First-principles data

| Formula | Symmetry | Method | Volume [Å³/atom] | measured |
|---|---|---|---|---|
| Y3Sc2Al3O12 | Ia-3d | DFT-r2SCAN | 11.7 | volume = 11.55 Å³/atom (diffraction) |
| Li3Ca2PN4 | P21/m | DFT-r2SCAN | 10.9 | - |
| Ta2O5 | C2/m | r2SCAN+rVV10 | 18.0 | Ta2O5 (Pmmm): volume = 12.73 Å³/atom (diffraction) |
| Hf2Os3Al2 | I4/mmm | DFT-r2SCAN | 15.7 | - |